Rb2HgSiSe4 (space group I-42m) by HSE06 (remark: without LO-TO splitting) -> highest-frequency Γ mode without LO–TO splitting 411 1/cm
NbTaSi2C4 (space group P3m1) by HSEsol -> cell volume per atom 12.1 Å³ per atom
Y₅Co₄Cu (space group P4/mmm) by rev-vdW-DF2 (remark: doubtful) -> theoretical E_gap 0.00 eV
TlGaCl₂F₄ (space group C2/m) by PBEsol -> cell volume per atom 16.7 Å³ per atom
MnCu₂Al (space group Fm-3m), on the lattice of MnNi2Al by r2SCAN -> theoretical E_gap 0.00 eV [experimental value: unstrained MnCu2Al (Heusler, Fm-3m): band gap 0 eV (metallic, no gap)]
Ag₂HgSiSe₃Te (space group Cm) by r²SCAN+SOC (remark: doubtful: it includes the strain energy of another functional's geometry) -> formation enthalpy -0.27 eV/atom
BaCdO2 (space group R-3m) by PBEsol (remark: without LO-TO splitting) -> highest-frequency Γ mode without LO–TO splitting 407 1/cm
Ga₃AlSb₃N (space group Pmm2) by PET-OMat-S (machine-learned potential) -> VRH shear modulus G 32.28 GPa, aggregate Young's modulus Y (VRH) 81.25 GPa, Poisson's ratio (Voigt–Reuss–Hill average) 0.258, aggregate compressional wave velocity VP 4.295 km s⁻¹, shear sound speed (polycrystalline) 2.451 km s⁻¹, Debye temperature derived from elastic moduli 282.1 K
NaBGeO₄ (space group I-4) by MACE-MPA-0+D3(BJ) (machine-learned potential) -> formation enthalpy -2.21 eV/atom
rhombohedral molybdenum disulphide, at 4 GPa by r²SCAN+D3(BJ) -> theoretical E_gap 0.75 eV
fct CoPt by MEAM (force field) -> cell volume per atom 13.5 Å³ per atom [experimental value: volume 13.34 Å³/atom (diffraction)]
SrAcAlO₄ (space group I4mm) by SevenNet-0+D3(BJ) (machine-learned potential) -> cell volume per atom 13.1 Å³ per atom
ordered AlP₀.₅As₀.₂₅Sb₀.₂₅ (space group I-42m) by r2SCAN (remark: without LO-TO splitting) -> highest-frequency Γ mode without LO–TO splitting 400 1/cm
Ta₂SiB (space group P6₃/mmc), on the lattice of Ta2GaB by HISS+SOC -> D(E) averaged from about 0.2 eV below to about 0.2 eV above EF 0.209 states/eV per atom
TiNbW₂N₄ (space group Amm2) by r²SCAN+SOC -> D(E) averaged from about 0.2 eV below to about 0.2 eV above EF 0.252 states/eV per atom
Ge₂SnTeS₃ (space group Cm) by PBEsol -> average distance d_avg from Te to the 4 nearest atoms 2.953 Å, average distance d_avg from S to the 4 nearest atoms 2.622 Å